{"formula": "Sr3PbS4", "sg": "P4/mmm", "xc": "r2SCAN", "ΘD (elastic) [K]": 296.7}
{"formula": "ZrIr2Pt", "sg": "P4/mmm", "xc": "vdW-DF-cx", "ΘD (elastic) [K]": 396.4}
{"formula": "BaAuCu2", "sg": "R-3m", "xc": "PBEsol", "ΘD (elastic) [K]": 168.8}
{"formula": "Pt10PbGe", "sg": "Pmmm", "case": "on the lattice of Pt10SnPb", "xc": "r2SCAN", "ΘD (elastic) [K]": 179.4}
{"formula": "LiAg2SbSe4", "sg": "P-42m", "xc": "PBEsol", "ΘD (elastic) [K]": 103.3}
{"formula": "AgGa4AlSe8", "sg": "P-42m", "xc": "PBEsol", "ΘD (elastic) [K]": 226.2}
{"formula": "Ru5Sn2Si", "sg": "I4/mmm", "xc": "PET-OMat-S (machine-learned potential)", "remark": "doubtful: it relaxed to a cell whose proportions differ from the given one's by over 8%", "ΘD (elastic) [K]": 325.2}
{"formula": "Ba2TiOS3", "sg": "Immm", "case": "on the lattice of Ba2HfOS3", "xc": "r2SCAN", "ΘD (elastic) [K]": 312.9}
{"formula": "Cd3Be2S5", "sg": "Imm2", "case": "on the lattice of Cd3Be2Se5", "xc": "PBEsol", "ΘD (elastic) [K]": 304.8}
{"formula": "CdZn6Se7", "sg": "R3m", "xc": "HSE06", "ΘD (elastic) [K]": 259.7}
{"formula": "copper indium ditelluride", "sg": "R3m", "xc": "PET-MAD-S 1.6 (machine-learned potential)", "ΘD (elastic) [K]": 186.3, "experiment": "CuInTe2 (I-42d): Debye temperature = 195 K (calorimetric, specific heat)"}
{"formula": "Mg4SeSTe2", "sg": "Aem2", "xc": "PBEsol", "ΘD (elastic) [K]": 222.3}
{"formula": "BaAgLiSe2", "sg": "Cmme", "xc": "r2SCAN", "ΘD (elastic) [K]": 209.9}
{"formula": "MgCdBe2Se4", "sg": "P3m1", "xc": "PBEsol", "ΘD (elastic) [K]": 242.8}
{"formula": "MgCd", "sg": "P4/mmm", "xc": "MACE-MPA-0 (machine-learned potential)", "ΘD (elastic) [K]": 177.1}
{"formula": "ZnSnGePAs", "sg": "P1", "xc": "PBEsol", "ΘD (elastic) [K]": 301.4}